First-principles data

Er2HfS5 (No. 62) by DFT (r2SCAN) => mean atomic volume 19.8 A^3/atom
Hf2MoGa (No. 123) by DFT (r2SCAN) => mean atomic volume 18.3 A^3/atom
Rb2Tl3NpS6 (No. 12) by r2SCAN+rVV10 => mean atomic volume 29.6 A^3/atom
FeRh4Zn2Si (P4/mmm) by DFT (r2SCAN) => mean atomic volume 13.0 A^3/atom
TiFeCoGe (F-43m) by DFT (r2SCAN) => mean atomic volume 12.2 A^3/atom
Hf2AgAu (No. 51) by DFT (r2SCAN) => mean atomic volume 19.3 A^3/atom
Pa2PBr2 (No. 12) by r2SCAN+rVV10 => mean atomic volume 26.9 A^3/atom
EuGd2BeO5 (No. 14) by DFT (r2SCAN) => mean atomic volume 12.0 A^3/atom; vs measured: volume 12.01 Å³/atom (diffraction)
Cs2LiCu2Br6 (No. 12) by r2SCAN+U+rVV10 => mean atomic volume 30.0 A^3/atom
LuGeTe3 (P-31m) by r2SCAN+rVV10 => mean atomic volume 32.6 A^3/atom
Rb2SrCd2S4 (No. 12) by r2SCAN+rVV10 => mean atomic volume 28.2 A^3/atom
Sr4Pd3In (No. 25) by DFT (r2SCAN) => mean atomic volume 29.6 A^3/atom
La2Ga3Al2 (No. 63) by DFT (r2SCAN) => mean atomic volume 22.6 A^3/atom
MgMn3O(PO4)3 (No. 11) by r2SCAN+U => mean atomic volume 11.1 A^3/atom
LaFeGe2 (No. 65) by DFT (r2SCAN) => mean atomic volume 20.3 A^3/atom
Pd5Zn6 (No. 71) by DFT (r2SCAN) => mean atomic volume 14.7 A^3/atom